DFT results

## trigonal BiI3 in P-31m, #162, freestanding sheet, 2 ML
LDA (VWN) results
computed energy gap: 2.25 eV
experiment: BiI3 (6-layer polytype, R-3): band gap 2.8 eV (film, 1 layer, scanning tunnelling spectroscopy)

## cubic Pd in Fm-3m, #225, neutral native palladium interstitial (Pd(i)), 27-atom supercell, referenced to the pure elements
SevenNet-0 (machine-learned potential) results
E_f: 4.12 eV

## β-V2O5, freestanding sheet, 1L nanosheet
rev-vdW-DF2 results
energy of cleavage: 0.34 J m⁻²

## NbMoS4 in P-3m1, neutral S-on-Mo antisite, 36-atom cell, from the pure elements
LDA results
remark: doubtful: it includes the strain energy of another functional's geometry
E_f: 5.89 eV